Computed values

LDA run on trigonal LiNbO₃, substitutional La impurity at the Nb site (LaNb), 1 out of 8 (remark: doubtful) finished: calculated largest spacing between adjacent energy levels near the Fermi level = 2.518 eV [measured: undoped LiNbO3 (R3c): band gap = 4.0 eV (approximate)]
HSE06 run on MgCo [Fd-3m], Mn substituting for Co (site 1 of 2), 1 in 12 (remark: doubtful: the cell isn't fully relaxed) finished: ΔE_sub = -0.15 eV
PBEsol run on La2AsBi [R-3m], (10-10) surface, 7.7 Å film finished: calculated band-gap energy = 0.00 eV
HSE06 run on intermetallic ZrTaIr₂ [P4/mmm, No. 123], neutral vacancy on the Ir sublattice (VIr), 32-atom cell, μ_i = μ_i(pure element) (remark: doubtful: it includes the strain energy of another functional's geometry) finished: formation energy = 2.85 eV
r2SCAN+SOC run on Cs₂CuAuCl₆ (cesium copper gold chloride) [I4/mmm, No. 139] finished: electron band mass = 0.33 mₑ
HSE06 run on Fr3TeSe [P3], Sb substituting for Se, 1 in 6 finished: ΔE_sub = 1.72 eV
PBEsol run on PtGaS (platinum gallium sulfide) [P2₁, No. 4] finished: lowest zone-centre optic mode frequency (negative when imaginary) = 83.96 cm-1
HSE06 run on intermetallic CoAu₃Al₆ (112̄0) [P3m1, No. 156], 4.2 Å thick layer finished: calculated band-gap energy = 0.00 eV
PBEsol run on PbTiO3 [P21/m], neutral O vacancy (2-fold site), 30-atom cell (remark: doubtful: it relaxed to a cell whose proportions differ from the given one's by over 8%) finished: calculated largest spacing between adjacent energy levels near the Fermi level = 1.485 eV, calculated HOMO-LUMO gap = 1.135 eV
HSE06 run on LiBaGaP₂ (lithium barium gallium phosphide) [C2/m, No. 12] finished: E_f = -0.90 eV atom⁻¹
r2SCAN+D3(BJ) run on ordered Hg₀.₂Zn₀.₈Te [I4̄m2, No. 119], substitutional S impurity at the Te site (STe) (site 1 of 3), 1 out of 25 (remark: doubtful: it includes the strain energy of another functional's geometry) finished: ΔE_sub = -0.59 eV
PBEsol run on Ir2As2TeSe [P21] finished: E_f = -0.48 eV atom⁻¹
PBEsol run on NaLiMnI2Br2 [C2] finished: E_f = -1.13 eV atom⁻¹
PBEsol run on Hg3ZnTe4 [R3m], (11-20) surface, 11.3 Å film finished: electron affinity (EA) = 4.31 eV
PET-OMat-S (machine-learned potential) run on B₃N₂As [P3m1, No. 156], neutral vacancy on the As sublattice (VAs) (site 1 of 2), 48-atom cell, μ_i = μ_i(pure element) finished: formation energy = -1.74 eV
r2SCAN run on intermetallic La₄Au₃Ag [Pm, No. 6], substitutional Cd impurity at the Ag site (CdAg), 1 out of 4 finished: lattice parameter a = 5.974 Å, lattice constant b = 4.893 Å, unit cell dimension c = 7.661 Å, average nearest-neighbor distance at the 9-coordinate dopant site = 3.235 Å, ΔV/V (per-atom volumes) = 0.523 %
SevenNet-l3i5 (machine-learned potential) run on intermetallic Pt₁₂CoNi₂ [I4/m, No. 87] finished: volume = 14.8 Å3/atom
BEEF-vdW run on Ti₂C (titanium carbide) [Pnma, No. 62], (100) surface, 9.9 Å thick layer finished: mean density of states in a window of roughly ±0.2 eV centred on E_F = 0.925 states/eV per atom
BEEF-vdW run on Zr₂O (zirconium oxide) [P3̄1m, No. 162], neutral vacancy on the O sublattice (VO) (site 1 of 2), 27-atom supercell, Zr-rich conditions (remark: doubtful: it includes the strain energy of another functional's geometry) finished: formation energy = 0.14 eV
BLYP run on Sr4Mg2In6Al7Cd [P-42m], far pair finished: mean density of states in a window of roughly ±0.4 eV centred on E_F = 0.296 states/eV per atom
HSE06 run on SrV₃O₇ (strontium vanadium oxide) [Pmmn, No. 59], substitutional Fe impurity at the vanadium site (Fe_V) (10-fold site), 8.33% Fe-doped finished: calculated largest spacing between adjacent energy levels near the Fermi level = 2.041 eV, calculated HOMO-LUMO gap = 2.041 eV, total spin magnetic moment of the cell = 15 Bohr magnetons, maximum atom-resolved spin moment = 3.721 Bohr magnetons
DSH run on ε-GaSe finished: calculated largest spacing between adjacent energy levels near the Fermi level = 2.269 eV, calculated HOMO-LUMO gap = 2.269 eV [measured: band gap = 2.0 eV (300 K)]
GAM run on weberite Sr₂Sb₂O₇, neutral vacancy on the Sb sublattice (VSb) (site 1 of 2), 44-site supercell finished: total spin magnetic moment of the cell = 5 Bohr magnetons, maximum atom-resolved spin moment = 0.811 Bohr magnetons
HSE06 run on Al₂O₃ (aluminum oxide) [P2₁/c, No. 14], (010) surface, 12.0 Å thick layer finished: calculated E_g (direct) = 5.053 eV [measured: bulk Al2O3 (α, R-3c): band gap = 8.7 eV (single crystal)]
SCAN+rVV10 run on LaAgCdP₂ (lanthanum silver cadmium phosphide) [P3m1, No. 156], neutral vacancy on the Cd sublattice (VCd), 45-atom cell, μ_i = μ_i(pure element) (remark: doubtful: it includes the strain energy of another functional's geometry) finished: formation energy = 2.24 eV
TM run on CdPbAsSb [I212121] (remark: doubtful: it includes the strain energy of another functional's geometry) finished: E_f = 0.18 eV atom⁻¹
HSE06 run on CoNi2Sb [P4/mmm], Sn substituting for Sb, 25% Sn finished: mean density of states in a window of roughly ±0.4 eV centred on E_F = 0.522 states/eV per atom
r2SCAN run on intermetallic Ti₂Pt₃Ni₃ [Pmmm, No. 47], neutral Ti on the Pt site (TiPt) (next to 6 Ni, 2 Pt and 4 Ti), 32-site supercell finished: average outward displacement of the defect's nearest neighbors = 0.015 Å, maximum displacement of a host atom from its unrelaxed position = 0.069 Å
LDA (VWN) run on full-Heusler ZrNi₂Ga (110), 8.5 Å thick layer finished: mean density of states in a window of roughly ±0.2 eV centred on E_F = 0.623 states/eV per atom
SevenNet-l3i5 (machine-learned potential) run on intermetallic LuNiAl₂ [Cmcm, No. 63] finished: E_f = -0.67 eV atom⁻¹
PET-MAD-S 1.6 (machine-learned potential) run on NbCrN [P4/nmm], neutral N vacancy, 24-atom cell, from the pure elements finished: formation energy = 2.83 eV
PBEsol run on YRuPdSi₂ (yttrium ruthenium palladium silicide) [I4̄m2, No. 119], neutral H at an interstitial site (Hᵢ), 25-atom cell, μ_i = μ_i(pure element) finished: formation energy = 0.09 eV